DFT results

Cu2HfP2 (P-3m1); HSE03; N(E) within ~0.2 eV of E<sub>F</sub>: 0.085 states/eV per atom
SrAl4 (I4/mmm), on the lattice of SrMg4; HSE12; N(E) within ~0.2 eV of E<sub>F</sub>: 0.431 states/eV per atom
Cd<sub>2</sub>SiO<sub>4</sub> (I-42d), same cell size and shape as Zn<sub>2</sub>SiO<sub>4</sub>; HSE; calculated lowest direct band-gap energy E<sub>dir</sub>: 3.543 eV
Sr<sub>4</sub>P<sub>2</sub>HBr (R-3m); GGA-PBEsol; frequency of the lowest Γ-point optical mode (negative values denote imaginary frequencies): 43.56 cm⁻¹; ⟨ε<sub>∞</sub>⟩: 6.124; orientationally averaged refractive index in the long-wavelength limit: 2.475
In<sub>5</sub>P<sub>4</sub>Sb (R3m); MACE-MPA-0 (machine-learned potential); volume per atom: 28.4 Å³ per atom
MgRh<sub>2</sub>Si (Fm-3m); HSE12; calculated energy gap: 0.00 eV
CdZnSeTe (R3m); PET-OMat-S (machine-learned potential); volume per atom: 29.8 Å³ per atom
VMn<sub>2</sub>Ga (P4/mmm); GGA-PBEsol (remark: doubtful); volume per atom: 11.9 Å³ per atom; vs measured: VMn2Ga (Fm-3m): volume = 14.15 Å³/atom (diffraction)
Ba<sub>2</sub>MgAgAu<sub>4</sub>Zn<sub>4</sub> (C2/m); PET-OMat-S (machine-learned potential); Voigt–Reuss–Hill shear modulus: 17.82 GPa; isotropic Young's modulus in the Voigt–Reuss–Hill (VRH) scheme: 48.23 GPa; ν (Hill average): 0.353; v<sub>L</sub> (polycrystal): 2.995 km/s; S-wave velocity of the polycrystalline material: 1.427 km/s; θ<sub>D</sub> from elastic constants: 168.0 K
CsKLi<sub>4</sub>AsP (Pmm2); PBEsol+D3(BJ); heat of formation: -0.59 eV/atom
CaSnSe<sub>2</sub> (P4/mmm); RPA@r²SCAN; heat of formation: -1.35 eV/atom
ZnSiN<sub>2</sub> (P3m1), pressurized to 3 GPa; AM05; calculated energy gap: 0.88 eV
Al<sub>3</sub>N<sub>2</sub>As (P3m1), same cell size and shape as Ga<sub>3</sub>N<sub>2</sub>As; rev-vdW-DF2; N(E) within ~0.4 eV of E<sub>F</sub>: 0.191 states/eV per atom
Nb<sub>3</sub>Mo<sub>3</sub>PtAl (R3); HSE (remark: doubtful: the average over energy may be far from the value at the Fermi level itself, and can even change the other way); N(E) within ~0.2 eV of E<sub>F</sub>: 0.733 states/eV per atom
Pt<sub>3</sub>Cd (R-3m); HSEsol+SOC; N(E) within ~0.4 eV of E<sub>F</sub>: 0.643 states/eV per atom
La3YS8 (P1); rev-vdW-DF2 (remark: doubtful: it includes the strain energy of another functional's geometry); heat of formation: -1.96 eV/atom
Pb<sub>2</sub>SnS<sub>2</sub>Te (P-3m1); GGA-PBEsol; Voigt–Reuss–Hill shear modulus: 30.91 GPa; isotropic Young's modulus in the Voigt–Reuss–Hill (VRH) scheme: 77.93 GPa; single-crystal elastic constant C11: 93.82 GPa; single-crystal elastic constant C12: 28.35 GPa; single-crystal elastic constant C13: 42.02 GPa; single-crystal elastic constant C33: 76.37 GPa
NbMoSe<sub>3</sub>Te (P3m1), -1% biaxial strain parallel to (0001); r²SCAN+D3(BJ); lattice constant a: 3.406 angstrom; c lattice constant: 13.16 angstrom; crystallographic density D<sub>x</sub>: 6.946 g/cm^3; average distance from each atom to its closest neighbor: 2.588 angstrom; minimum distance from Mo to its nearest neighbors: 2.533 angstrom; distance from Mo to its farthest first-shell neighbor: 2.708 angstrom
Rb<sub>4</sub>HClBr<sub>2</sub> (P2/m); GGA-PBEsol (remark: doubtful); electron effective mass m*: 0.85 m_e
Sn<sub>3</sub>Ge<sub>3</sub>C<sub>2</sub> (R3m); HSE; heat of formation: 0.47 eV/atom
TiGeO<sub>4</sub> (I-4m2), ε<sub>biax</sub> = -3% in the (001) plane, all other strains zero; LDA; calculated lowest direct band-gap energy E<sub>dir</sub>: 2.789 eV
YLuH<sub>4</sub> (P4/mmm), 1/1 superlattice; r²SCAN; N(E) within ~0.4 eV of E<sub>F</sub>: 0.200 states/eV per atom; isotropically averaged Drude plasma energy: 4.872 eV; ω<sub>p</sub> (basal plane): 4.867 eV; free-carrier plasma energy in the c direction: 4.882 eV; product of resistivity and electron mean free path, averaged over directions: 14.82 10⁻¹⁶ Ω m²; resistivity–mean free path product in the basal plane: 14.69 10⁻¹⁶ Ω m²
SnGe<sub>2</sub>As<sub>3</sub> (Cm); MACE-MPA-0+D3(BJ) (machine-learned potential); bulk modulus B<sub>0</sub>: 40 GPa
Li<sub>2</sub>SnGeSeS<sub>3</sub> (Cm); HSE; volume per atom: 22.6 Å³ per atom
Ga5N3P2 (R3m); PET-MAD-S 1.6 (machine-learned potential); volume per atom: 14.6 Å³ per atom
cubic perovskite SrFeO<sub>3</sub>, +4.5% [001] uniaxial strain; vdW-DF; volume per atom: 12.1 Å³ per atom
PoTeSe<sub>4</sub> (P2/m), shear strain of +3.6% between the [100] and [010] directions; LDA; strain energy E<sub>s</sub>: 2.959 meV atom⁻¹; shearing stress: 0.979 GPa
Ca<sub>2</sub>NiPtGa (Imm2), pressurized to 6 GPa; r²SCAN+rVV10; N(E) within ~0.2 eV of E<sub>F</sub>: 0.468 states/eV per atom
ZnCd<sub>3</sub>Te<sub>4</sub> (P-43m); r²SCAN; lattice thermal conductivity at 300 K, averaged over x, y and z: 5.214 W/(m·K); directionally averaged lattice thermal conductivity at 300 K without isotope scattering: 5.301 W/(m·K)
SrYZn<sub>2</sub>Ga<sub>2</sub> (P-3m1); GGA-PBEsol; resistivity–mean free path product in the basal plane: 17.39 10⁻¹⁶ Ω m²; ρ<sub>0</sub> × λ (∥ c): 25.54 10⁻¹⁶ Ω m²; ν (Hill average): 0.205; v<sub>L</sub> (polycrystal): 4.457 km/s; S-wave velocity of the polycrystalline material: 2.715 km/s; θ<sub>D</sub> from elastic constants: 320.2 K
CsBrF<sub>2</sub> (Pnnm); r²SCAN; heat of formation: -1.94 eV/atom
Ba<sub>2</sub>SrCaCu (P4/mmm); GGA-PBEsol; heat of formation: 0.04 eV/atom